## hexagonal MgB2
r2SCAN results
enthalpy of formation: -0.18 eV/atom
expt.: formation enthalpy -55.66 kJ/mol (calorimetry)

## Co-åkermanite (Ca2CoSi2O7)
r2SCAN results
net magnetic moment μ: 0.00 μB/atom

## NaScTi2O6 (space group Pm)
r2SCAN results
mean atomic volume: 10.4 A^3/atom

## Pd2SnTe6 (space group P-3m1)
r2SCAN results
mean atomic volume: 27.2 A^3/atom

## Hg2SO4 (space group P2/c)
r²SCAN+rVV10 results
crystal density: 7.20 g/cm^3
E_compound − E_competing phases: -59 meV per atom
cohesive energy per atom: 3.36 eV/atom

## Ra2BiTaO6 (space group R-3)
r2SCAN results
crystal density: 9.54 g/cm^3
cohesive energy per atom: 5.73 eV/atom

## K2Ta2WO9 (space group P3m1)
HSE06 results
computed band gap Eg: 3.35 eV

## Chevrel LiMo6S8
r2SCAN results
RMS Fermi velocity vF,rms: 2.15 10⁵ m/s
ωp,max/ωp,min: 1.19

## ThUOs4 (space group F-43m)
r2SCAN results
enthalpy of formation: -0.17 eV/atom

## NaAg4GaO4 (space group I222)
a learned potential, which relaxed it where DFT didn't results
V (MLIP-relaxed): 17.43 A^3/atom
formation energy (MLIP relaxation, no DFT): -0.716 eV/atom
energy above the hull after geometry optimization with a machine-learning force field alone: 209 meV per atom

## LiBiTi2O6 (space group P1)
r2SCAN results
mean atomic volume: 12.7 A^3/atom

## Cs2GeO3 (space group Cmcm)
r2SCAN results
ε_inf: 2.89
frequency of the lowest-lying optic mode at the zone centre: 55 1/cm
maximum phonon frequency ω_max at Γ (with NAC): 842 1/cm

## K2Ti6O13 (space group C2/m)
HSE06, on the structure from r²SCAN, of the electrons alone, at long wavelengths results
index of refraction calculated with HSE06: 1.920
HSE06-calculated refractive-index anisotropy Δn: 0.342

## LiSnSb (space group F-43m)
r2SCAN results
minimum plasma energy over polarizations: 2.21 eV
solar-weighted absorptance of a planar surface: 12 %
plasmonic quality factor −ε1/ε2 at 300 nm: 3.36
reflectance R at λ = 300 nm: 79 %
light transmittance τv of a layer of thickness 10 nm under daylight illumination: 22 %

## ThIrAl (space group P-62m)
r2SCAN results
enthalpy of formation: -1.02 eV/atom

## Au3TlGe (space group Amm2)
r2SCAN results
net magnetic moment μ: 0.00 μB/atom

## Zr3O (space group R32)
r²SCAN+rVV10 results
crystal density: 6.75 g/cm^3
E_compound − E_competing phases: -13 meV per atom
cohesive energy per atom: 6.75 eV/atom
density of states at the Fermi level: 0.36 per eV per atom

## RbB2F7 (space group P-1)
r²SCAN+rVV10 results
frequency of the lowest-lying optic mode at the zone centre: 41 1/cm
maximum phonon frequency ω_max at Γ (with NAC): 1367 1/cm

## CCl4 (space group I-43m)
r²SCAN+D4 results
mean atomic volume: 27.8 A^3/atom

## Hg2HfCl6 (space group C2/m)
HSE06+D3 results
enthalpy of formation: -1.41 eV/atom

## YAu2Cl7 (space group P1)
r²SCAN+D4 results
net magnetic moment μ: 0.00 μB/atom

## BaTi2SnO6 (space group R3m)
r2SCAN results
εs: 111.1

## Rb2WS4 (space group Pnma)
r2SCAN results
net magnetic moment μ: 0.00 μB/atom

## LiCo2CrO4 (space group Cmmm)
r²SCAN+U results
maximum local magnetic moment: 2.59 μB
saturation magnetization: 0.47 T
E(lowest non-FM order) − E(FM): -58 meV per magnetic atom